Within PET-MAD-S 1.6+D3(BJ) (machine-learned potential), Ga2AlB3N6 [Amm2, no. 38] (at 6 GPa) is found to have a volume of 10.3 Å³/atom.
FeSe [P4/nmm, no. 129] was studied in DFT-r2SCAN (remark: not the ground state; doubtful), where its computed band gap equals 0.00 eV.
Na2Cd3Te4 [P-43m, no. 215] was studied in DFT-PBEsol, where its lattice constant a equals 6.708 Å, its density equals 4.917 g/cm³, its mean distance to the nearest neighbour equals 2.893 Å, its shortest distance from Na to its first shell of neighbours equals 2.884 Å and its longest distance from Na to its first shell of neighbours equals 2.926 Å.
Ga3BAs3Sb [Cm, no. 8] was studied in PET-OMat-S+D3(BJ) (machine-learned potential), where its bulk modulus equals 70 GPa.
V2WMoTe8 [P-6m2, no. 187] was studied in rev-vdW-DF2, where its volume equals 25.2 Å³/atom.
fcc Ni was studied in DFT-r2SCAN, where its volume equals 10.5 Å³/atom. When it is measured, the volume is 10.94 Å³/atom (diffraction).
vacancy-ordered double perovskite Cs2TeCl6 [Fm-3m, no. 225] (-2.4% uniaxial strain along [110]) was studied in PET-MAD-S 1.6 (machine-learned potential), where its volume equals 32.2 Å³/atom. When unstrained Cs2TeCl6 (Fm-3m) is measured, the volume is 31.69 Å³/atom (diffraction).
Within DFT-PBE, HfCoNiSi2 [I-4m2, no. 119] (+3% uniaxial strain along [001]) is found to have a mean transverse strain of -1.101 %.
Within MACE-MPA-0 (machine-learned potential), Pb2SnGeS6 [Amm2, no. 38] (remark: doubtful: it relaxed to a cell whose proportions differ from the given one's by over 8%) is found to have a lowest optical phonon at the zone centre (negative if imaginary) of 23.69 cm⁻¹.
Within GLLB-SC, BaFBr [P4/nmm, no. 129] (on the lattice of BaFCl) is found to have a computed band gap of 8.05 eV. In experiments on unstrained BaFBr (P4/nmm), the optical gap is 7.6 eV (excitation spectrum threshold).
LiICl2 [R-3m, no. 166] was studied in SCAN, where its volume equals 32.7 Å³/atom.
Within DFT-PBEsol, Cu2MnSn [Ama2] (+1.5% uniaxial strain along [100], other dimensions held) (remark: not the ground state) is found to have a net moment of 0.71 μB/atom. When unstrained Cu2MnSn (Fm-3m) is measured, the saturation moment per atom is 1.02 μB (printed as average moment per Mn atom).